First-principles data

PBEsol, from the optical spectrum predicts that Pt$_3$Ga$_2$Al$_3$Si [Imm2] (wavelength: 532, thickness: 10) has a plasma frequency ω$_p$ of the free electrons of 6.76 eV.

r2SCAN predicts that RbLiGeO3 [P21] has an atomic volume of 15.4 Å^3/atom.

r²SCAN with spin-orbit coupling, by independent particles and with the shift to HSE06's gap, at 589 nm predicts that Ca$_2$P$_2$Se$_6$ [P2$_1$/c] (gap: HSE06, wavelength: 589, thickness: 500) has a SOC-included sub-direct-gap refractive index at 589 nm of 2.67 and an optical birefringence at λ = 589 nm (spin-orbit interaction included, provided ħω is below the direct bandgap) of 0.093.

HSE06 predicts that PSBr [Pbcm] has a calculated energy gap of 2.99 eV.

r²SCAN+rVV10 gives TlHCl$_2$ [I4/mcm] a formation energy of -0.93 eV atom⁻¹.

a calculation of effective masses (r²SCAN on HSE06's structure, without spin-orbit coupling) predicts that ZnScGaO$_4$ [R3m] has a lowest hole effective mass in any crystal direction of 1.68 m_e, an energy separation between the highest and second-highest valence bands at the VBM k-point of 0.00 eV, a closest approach in energy of the next band to the lowest conduction band in the vicinity of the CBM of 1.97 eV and a smallest separation ΔE$_{min}$ to the next band for near-edge hole states of 0.00 eV.

r²SCAN+rVV10 gives Pb$_2$Si$_2$PoO$_8$ [C2/m] a ρ of 7.75 g/cm3 and a cohesive energy (E$_{coh}$) of 5.22 eV atom⁻¹.

r²SCAN+rVV10 gives GePS [C2] a magnetic moment per atom of 0.00 Bohr magnetons per atom.

r2SCAN gives TaW$_2$MoB$_4$ [Pmm2] an atomic volume of 10.5 Å^3/atom.

HSE06 predicts that KLiAl2Te4 [I-4] has a calculated energy gap of 2.86 eV.

r2SCAN gives Na$_3$Sb(AsF$_6$)$_2$F$_6$ [P312] an ion-clamped dielectric constant of 1.87, a lowest zone-center optical phonon frequency of 41 cm-1 and a highest zone-centre vibrational frequency including the LO shift of 744 cm-1.

r²SCAN+rVV10 gives Li$_2$PdBr$_6$ [P$\bar{3}$1m] a magnetic moment per atom of 0.00 Bohr magnetons per atom.

PBE predicts that Au$_3$PbGe [P4mm] has a calculated energy gap of 0.00 eV.

r2SCAN predicts that BaCuZnH [P4/nmm] has a magnetic moment per atom of 0.00 Bohr magnetons per atom.

r2SCAN gives FrLaO$_2$ [R$\bar{3}$m] an ion-clamped dielectric constant of 4.00, a minimum optical vibrational frequency of 38 cm-1 and a maximum phonon frequency ω$_{max}$ of 433 cm-1.

r²SCAN+rVV10 gives NaAgTiF$_6$ [P312] a formation energy of -3.04 eV atom⁻¹.

r²SCAN+rVV10 predicts that B$_2$O$_3$ [P4$_1$2$_1$2] has an atomic volume of 10.4 Å^3/atom. As measured, B2O3 (P3121) has a volume of 9.05 Å³/atom (diffraction).

r²SCAN+rVV10 with independent particles and HSE06's gap, at 589 nm predicts that RbSnCl3 [Cmcm] has a birefringence at 589 nm (if below the direct band gap) of 0.190 and an index of refraction at λ = 589 nm (if hν is below the direct bandgap) of 2.07.

r2SCAN gives Th2N2S [P-3m1] (temperature: 300) a relative weight of four-phonon processes in the scattering of heat-conducting phonons at 300 K (r2SCAN Boltzmann transport) of 4 % and a phonon mean free path at 50% cumulative lattice thermal conductivity at 300 K (BTE, r2SCAN) of 74.7 nm.

r²SCAN+rVV10 predicts that RbScSe$_2$ [R$\bar{3}$m] has an atomic volume of 27.1 Å^3/atom.

r2SCAN predicts that LiZn$_2$ [Fd$\bar{3}$m] has an atomic volume of 15.3 Å^3/atom.

r2SCAN gives Pd$_3$TlInSe$_2$ [R$\bar{3}$m] a formation energy of -0.45 eV atom⁻¹.

an optimally tuned hybrid gives NO$_2$ClF$_2$ [P$\bar{1}$] a calculated energy gap of 7.81 eV.

r²SCAN+rVV10 predicts that YCuTe$_2$ [P6$_3$mc] has a ρ of 6.09 g/cm3, an energy relative to competing phases of 35 meV per atom and a cohesive energy (E$_{coh}$) of 4.41 eV atom⁻¹.